With r2SCAN, we obtain for Zr12Zn12O (F-43m, no. 216) (spin polarisation off) a mean atomic volume of 17.4 Å³ per atom.
Calculations on BiV3O9 (C222_1, no. 20) with r2SCAN yield a mean atomic volume of 15.3 Å³ per atom.
With r2SCAN+rVV10, we obtain for Cd11Zn4ZrTe16 (I-42m, no. 121) a mean atomic volume of 33.1 Å³ per atom.
Calculations on Na2Pt2Ge (P-3m1) with optB86b-vdW yield a mean atomic volume of 19.9 Å³ per atom.
With r2SCAN+rVV10, we obtain for CsAu2Bi2 (P21/m) a mean atomic volume of 29.6 Å³ per atom.
Calculations on Pd9ZnSb2 (P4/mmm, no. 123) with r2SCAN yield a mean atomic volume of 15.7 Å³ per atom.
Calculations on Sc2AlSi (Amm2) with r2SCAN+rVV10 yield a mean atomic volume of 19.5 Å³ per atom.
With r2SCAN+rVV10, we obtain for CdC5N4H5Cl3 (P21/c) a mean atomic volume of 13.2 Å³ per atom. When it is measured, the volume is 13.74 Å³/atom (298 K, diffraction).
With r2SCAN, we obtain for CaSn (Cmcm) a mean atomic volume of 30.3 Å³ per atom.
Calculations on Cd2GeS4 (I-42m) with HSE06 yield a mean atomic volume of 25.7 Å³ per atom.
With optB86b-vdW, we obtain for La4Mg (I4/mmm) a mean atomic volume of 33.1 Å³ per atom.
Calculations on ZrAu3 (Pmmn, no. 59) with PBEsol yield a mean atomic volume of 17.8 Å³ per atom.
Calculations on 2H-SiC (P6_3mc, no. 186) (spin polarisation off) with r2SCAN yield a mean atomic volume of 10.3 Å³ per atom. In experiments on SiC (P63mc), the volume is 10.34 Å³/atom (diffraction).
Calculations on Cs2HgBr4 (Pnma) with r2SCAN yield a mean atomic volume of 41.8 Å³ per atom. In the lab, it shows a volume of 40.19 Å³/atom (diffraction).
With r2SCAN+rVV10, we obtain for Mg3SeS2 (P-3m1, no. 164) a mean atomic volume of 18.4 Å³ per atom.
Calculations on Li3Hg3Sn (R3m) with r2SCAN+rVV10 yield a mean atomic volume of 19.1 Å³ per atom.
With r2SCAN+rVV10, we obtain for NaInSn2 (P2_12_12_1, no. 19) a mean atomic volume of 29.6 Å³ per atom.
With r2SCAN+rVV10, we obtain for Na3Sr4Al5 (P6_3/mmc, no. 194) a mean atomic volume of 28.5 Å³ per atom.
With r2SCAN, we obtain for BaNi10P6 (Pnma) a mean atomic volume of 13.2 Å³ per atom.
With r2SCAN, we obtain for HfCuGeAs (P4/nmm, no. 129) a mean atomic volume of 16.3 Å³ per atom.
Calculations on K4TeO5 (I4, no. 79) with HSE06 yield a mean atomic volume of 18.5 Å³ per atom.
Calculations on Cs2ZnTe2 (Ibam, no. 72) with r2SCAN+rVV10 yield a mean atomic volume of 41.9 Å³ per atom.
With r2SCAN, we obtain for SnIrO4 (P21/c) a mean atomic volume of 11.4 Å³ per atom.
Calculations on TiNb5C4 (C2/m, no. 12) with r2SCAN yield a mean atomic volume of 12.8 Å³ per atom.
Calculations on In2GeI8 (C2/m, no. 12) with r2SCAN+rVV10 yield a mean atomic volume of 41.5 Å³ per atom.
Calculations on La3Cu3Sb4 (I-43d, no. 220) with r2SCAN yield a mean atomic volume of 24.2 Å³ per atom.
Calculations on Sr4Ir3O10 (P2_1/c, no. 14) with r2SCAN yield a mean atomic volume of 13.6 Å³ per atom.
Calculations on OsRh36Sn23 (R3, no. 146) with r2SCAN yield a mean atomic volume of 17.7 Å³ per atom.
With r2SCAN, we obtain for Th2RuAl3 (P6_3/mmc, no. 194) a mean atomic volume of 20.3 Å³ per atom.
Calculations on ZnAlSbTe (R3m, no. 160) with HSE06 yield a mean atomic volume of 29.2 Å³ per atom.
Calculations on Sc2CoGe2 (C2/m, no. 12) with r2SCAN yield a mean atomic volume of 17.0 Å³ per atom.
With r2SCAN, we obtain for orthorhombic RuB2 a mean atomic volume of 9.0 Å³ per atom. As measured, it has a volume of 8.97 Å³/atom (diffraction).